When Mg2Ge4S3Se3 (Cm) is calculated with GW (G₀W₀@r2SCAN), the calculated minimum vertical band gap is 1.108 eV.
When InSc2YN4 (Pmm2) is calculated with DFT-PBEsol, the CBM effective mass is 0.26 m_e.
We ran DFT-PBEsol on ZnCoRhTa (I-4m2) (at 20 GPa) and found that its density of states N(E) averaged over approximately EF ± 0.2 eV is 0.348 states/eV per atom and its average band velocity magnitude at EF is 5.516 10⁵ m/s.
When LaNiON (Pmmm) is calculated with DFT-r2SCAN, the D_calc is 7.263 g/cm^3, the mean nearest-neighbour distance is 2.086 Å, the mean O–neighbor distance (2 nearest neighbors) is 1.967 Å and the mean N–neighbor distance (2 nearest neighbors) is 1.900 Å.
We ran HSEsol on ferrous sulfide (P63/mmc) and found that its average volume per atom is 12.6 Å^3/atom. As measured, FeS (P-62c) has a volume of 15.10 Å³/atom (diffraction).
We ran PBE0-1/3 on SnIn2Se (I-42d) and found that its average volume per atom is 32.5 Å^3/atom.
When TiSc2CaO6 (R-3) is calculated with PBEsol+U, the average volume per atom is 13.1 Å^3/atom.
We ran DFT-r2SCAN on AlInPSb (P-4m2) and found that its formation enthalpy is -0.32 eV atom⁻¹.
We ran N12-SX on BiScSb2Te6 (R3m) and found that its calculated minimum vertical band gap is 0.838 eV.
When Sr4HfPbO8 (P2/m) is calculated with DFT-r2SCAN (remark: without LO-TO splitting), the highest Γ-point phonon frequency is 630 1/cm.
When Al2In2P3Sb (R3m) (+2% biaxial strain in the (11-20) plane, other dimensions held) is calculated with DFT-HSE06, the calculated E_gap is 0.85 eV.
When ZnSn2PbS4 (Cm) (+3% biaxial strain in the (100) plane) is calculated with DFT-r2SCAN, the strain energy is 6.605 meV/atom and the mean biaxial stress (tension positive) is 1.327 GPa.
We ran DFT-PBEsol on NiTiSi (P63mc) (remark: without LO-TO splitting) and found that its highest Γ-point phonon frequency is 390 1/cm.
When rutile-type zirconium oxide (at 4 GPa) is calculated with DFT-HSE06, the calculated minimum vertical band gap is 5.218 eV. In the lab, ZrO2 (monoclinic, P21/c) at ambient pressure shows a smallest direct gap of 5.3 eV (electron energy loss spectroscopy).
When half-Heusler TiPtGe (F-43m) (at 15 GPa) is calculated with OFR2, the average volume per atom is 16.1 Å^3/atom.
We ran r2SCAN-L on SnZnSr (P63/mmc) and found that its calculated E_gap is 0.00 eV.